| compound | space group | system | theory | remark | result | experiment |
|---|---|---|---|---|---|---|
| ZnMgO₂ | R3m | - | DFT (r2SCAN) | - | isotropic average of the lattice thermal conductivity tensor at room temperature 44.63 W m⁻¹ K⁻¹; in-plane (⊥ c) lattice thermal conductivity at room temperature 51.09 W m⁻¹ K⁻¹; lattice thermal conductivity in the c direction at room temperature 31.72 W m⁻¹ K⁻¹; average lattice thermal conductivity of the isotopically pure crystal at room temperature 48.81 W m⁻¹ K⁻¹ | - |
| Cd3S2Se | Pmn21 | - | PET-OMAD-S (machine-learned potential) | - | isotropic average of the lattice thermal conductivity tensor at room temperature 6.513 W m⁻¹ K⁻¹; average lattice thermal conductivity of the isotopically pure crystal at room temperature 6.673 W m⁻¹ K⁻¹ | - |
| Al₂PSb | R3m | under 1 GPa | PET-MAD-S 1.6+D3(BJ) (machine-learned potential) | - | isotropic average of the lattice thermal conductivity tensor at room temperature 34.39 W m⁻¹ K⁻¹; in-plane (⊥ c) lattice thermal conductivity at room temperature 37.05 W m⁻¹ K⁻¹; lattice thermal conductivity in the c direction at room temperature 29.07 W m⁻¹ K⁻¹; average lattice thermal conductivity of the isotopically pure crystal at room temperature 35.01 W m⁻¹ K⁻¹ | - |
| GeSi₅C₆ | P31m | - | PET-MAD-S 1.6 (machine-learned potential) | - | isotropic average of the lattice thermal conductivity tensor at room temperature 205.6 W m⁻¹ K⁻¹; in-plane (⊥ c) lattice thermal conductivity at room temperature 202.4 W m⁻¹ K⁻¹; lattice thermal conductivity in the c direction at room temperature 212.1 W m⁻¹ K⁻¹; average lattice thermal conductivity of the isotopically pure crystal at room temperature 242.5 W m⁻¹ K⁻¹ | - |
| Al₂InN₃ | I4̄m2 | under 5 GPa | PET-OMat-S (machine-learned potential) | - | isotropic average of the lattice thermal conductivity tensor at room temperature 96.07 W m⁻¹ K⁻¹; in-plane (⊥ c) lattice thermal conductivity at room temperature 117.1 W m⁻¹ K⁻¹; average lattice thermal conductivity of the isotopically pure crystal at room temperature 96.73 W m⁻¹ K⁻¹ | - |
| zincblende ZnTe | - | +2.25% (111) biaxial strain | PET-OMAD-S (machine-learned potential) | - | isotropic average of the lattice thermal conductivity tensor at room temperature 13.85 W m⁻¹ K⁻¹; in-plane (⊥ c) lattice thermal conductivity at room temperature 13.05 W m⁻¹ K⁻¹; lattice thermal conductivity in the c direction at room temperature 15.44 W m⁻¹ K⁻¹; average lattice thermal conductivity of the isotopically pure crystal at room temperature 14.28 W m⁻¹ K⁻¹ | unstrained ZnTe (F-43m): thermal conductivity = 18 W/(m K) (300 K); unstrained ZnTe (cubic, F-43m): thermal conductivity = 0.18 W/(cm K) (300 K) |
| Li3Sb | Pm-3n | - | PET-OMAD-S+D3(BJ) (machine-learned potential) | - | isotropic average of the lattice thermal conductivity tensor at room temperature 10.39 W m⁻¹ K⁻¹; average lattice thermal conductivity of the isotopically pure crystal at room temperature 11.87 W m⁻¹ K⁻¹ | Li3Sb (Fm-3m): thermal conductivity = 2 W/(m K) (polycrystal, 98% dense, 300 K, less the electrons' part, laser flash with Dulong-Petit heat capacity) |
| zinc-blende BeS | F-43m | - | PET-OMat-S+D3(BJ) (machine-learned potential) | - | isotropic average of the lattice thermal conductivity tensor at room temperature 214.9 W m⁻¹ K⁻¹; average lattice thermal conductivity of the isotopically pure crystal at room temperature 238.4 W m⁻¹ K⁻¹ | - |
| rutile SnO2 | P42/mnm | - | PET-OMAD-S (machine-learned potential) | - | isotropic average of the lattice thermal conductivity tensor at room temperature 36.58 W m⁻¹ K⁻¹; in-plane (⊥ c) lattice thermal conductivity at room temperature 29.81 W m⁻¹ K⁻¹; lattice thermal conductivity in the c direction at room temperature 50.11 W m⁻¹ K⁻¹; average lattice thermal conductivity of the isotopically pure crystal at room temperature 38.59 W m⁻¹ K⁻¹ | thermal conductivity = 0.295 W/(cm K), or 29.5 W/(m K) (ceramic, 338.2 K, 98 wt% SnO2, bulk density 6.5 g/cm3), thermal conductivity = 55 W/(m K) (rutile, in the basal plane), thermal conductivity = 51.4 W/(m K) (tetragonal, single crystal, along c, 298 K, laser flash) |
| Al₃GaN₄ | P4̄3m | - | PET-OMat-S (machine-learned potential) | - | isotropic average of the lattice thermal conductivity tensor at room temperature 103.7 W m⁻¹ K⁻¹; average lattice thermal conductivity of the isotopically pure crystal at room temperature 109.2 W m⁻¹ K⁻¹ | - |
| GeSi₂ | Imma | - | PET-OMat-S (machine-learned potential) | - | isotropic average of the lattice thermal conductivity tensor at room temperature 46.62 W m⁻¹ K⁻¹; average lattice thermal conductivity of the isotopically pure crystal at room temperature 52.06 W m⁻¹ K⁻¹ | - |
| Sn2Ge3 | C2/m | - | PET-OMAD-S (machine-learned potential) | metallic, and in good metals electrons carry most of the heat; the lattice part leaves out scattering by electrons, so may be too high | isotropic average of the lattice thermal conductivity tensor at room temperature 9.259 W m⁻¹ K⁻¹; average lattice thermal conductivity of the isotopically pure crystal at room temperature 9.629 W m⁻¹ K⁻¹ | - |
| spinel MgGa2O4 | Fd-3m | - | PET-OMat-S (machine-learned potential) | - | isotropic average of the lattice thermal conductivity tensor at room temperature 17.04 W m⁻¹ K⁻¹; average lattice thermal conductivity of the isotopically pure crystal at room temperature 17.23 W m⁻¹ K⁻¹ | thermal conductivity = 16.26 W/(m K) (spinel, single crystal, 298 K) |
| B4 MgO | - | - | PET-OMAD-S (machine-learned potential) | - | isotropic average of the lattice thermal conductivity tensor at room temperature 85.56 W m⁻¹ K⁻¹; in-plane (⊥ c) lattice thermal conductivity at room temperature 79.14 W m⁻¹ K⁻¹; lattice thermal conductivity in the c direction at room temperature 98.40 W m⁻¹ K⁻¹; average lattice thermal conductivity of the isotopically pure crystal at room temperature 93.39 W m⁻¹ K⁻¹ | MgO (Fm-3m): thermal conductivity = 36 W/(m K) (filler material), thermal conductivity = 34.3 W/(m K) (298 K); MgO (NaCl structure, Fm-3m): thermal conductivity = 37 W/(m K) |
| TiSiC2 | R3m | at 3 GPa | PET-OMat-S (machine-learned potential) | - | isotropic average of the lattice thermal conductivity tensor at room temperature 86.99 W m⁻¹ K⁻¹; in-plane (⊥ c) lattice thermal conductivity at room temperature 103.8 W m⁻¹ K⁻¹; lattice thermal conductivity in the c direction at room temperature 53.48 W m⁻¹ K⁻¹; average lattice thermal conductivity of the isotopically pure crystal at room temperature 94.47 W m⁻¹ K⁻¹ | - |
| CdZn2S2Se | I-4m2 | - | PET-OMat-S (machine-learned potential) | - | isotropic average of the lattice thermal conductivity tensor at room temperature 11.80 W m⁻¹ K⁻¹; in-plane (⊥ c) lattice thermal conductivity at room temperature 12.70 W m⁻¹ K⁻¹; average lattice thermal conductivity of the isotopically pure crystal at room temperature 12.27 W m⁻¹ K⁻¹ | - |
| Ga₂PSb | Pmn2₁ | - | PET-OMAD-S (machine-learned potential) | - | isotropic average of the lattice thermal conductivity tensor at room temperature 15.88 W m⁻¹ K⁻¹; average lattice thermal conductivity of the isotopically pure crystal at room temperature 16.23 W m⁻¹ K⁻¹ | - |
| Zn₂MgS₂Te | Imm2 | -0.8% uniaxial deformation along [100] | DFT (r2SCAN) | - | isotropic average of the lattice thermal conductivity tensor at room temperature 9.311 W m⁻¹ K⁻¹; average lattice thermal conductivity of the isotopically pure crystal at room temperature 9.681 W m⁻¹ K⁻¹ | - |
| Al4As3Sb | Pmm2 | -0.5% biaxial strain in the (001) plane | PET-OMAD-S (machine-learned potential) | - | isotropic average of the lattice thermal conductivity tensor at room temperature 34.68 W m⁻¹ K⁻¹; average lattice thermal conductivity of the isotopically pure crystal at room temperature 35.02 W m⁻¹ K⁻¹ | - |
| 2H-WSe₂ | P6₃/mmc | +3% uniaxial deformation along [112̄0] | PET-OMAD-S+D3(BJ) (machine-learned potential) | - | isotropic average of the lattice thermal conductivity tensor at room temperature 39.26 W m⁻¹ K⁻¹; in-plane (⊥ c) lattice thermal conductivity at room temperature 56.41 W m⁻¹ K⁻¹; lattice thermal conductivity in the c direction at room temperature 4.952 W m⁻¹ K⁻¹; average lattice thermal conductivity of the isotopically pure crystal at room temperature 42.82 W m⁻¹ K⁻¹ | unstrained WSe2 (P63/mmc): thermal conductivity = 40 W/(m K) (in the basal plane, 295 K, time-domain thermoreflectance), thermal conductivity = 2.2 W/(m K) (along c, 295 K, time-domain thermoreflectance) |
| Si₂SeO₃ | C2 | - | DFT (r2SCAN) | doubtful: two programs disagree under PBEsol | isotropic average of the lattice thermal conductivity tensor at room temperature 8.906 W m⁻¹ K⁻¹; average lattice thermal conductivity of the isotopically pure crystal at room temperature 9.012 W m⁻¹ K⁻¹ | - |
| SnSi3S8 | P-4 | - | PET-OMAD-S (machine-learned potential) | - | isotropic average of the lattice thermal conductivity tensor at room temperature 3.094 W m⁻¹ K⁻¹; in-plane (⊥ c) lattice thermal conductivity at room temperature 3.270 W m⁻¹ K⁻¹; lattice thermal conductivity in the c direction at room temperature 2.740 W m⁻¹ K⁻¹; average lattice thermal conductivity of the isotopically pure crystal at room temperature 3.126 W m⁻¹ K⁻¹ | - |
| zincblende MgTe | - | - | DFT-PBEsol | - | isotropic average of the lattice thermal conductivity tensor at room temperature 11.17 W m⁻¹ K⁻¹; average lattice thermal conductivity of the isotopically pure crystal at room temperature 11.53 W m⁻¹ K⁻¹ | - |
| chalcopyrite AlCuTe₂ | - | - | PET-MAD-S 1.6 (machine-learned potential) | - | isotropic average of the lattice thermal conductivity tensor at room temperature 10.65 W m⁻¹ K⁻¹; in-plane (⊥ c) lattice thermal conductivity at room temperature 10.56 W m⁻¹ K⁻¹; lattice thermal conductivity in the c direction at room temperature 10.82 W m⁻¹ K⁻¹; average lattice thermal conductivity of the isotopically pure crystal at room temperature 10.89 W m⁻¹ K⁻¹ | thermal conductivity = 0.0325 W/(cm K) (chalcopyrite), thermal conductivity = 0.032 W/(cm K), or 3.2 W/(m K) (chalcopyrite) |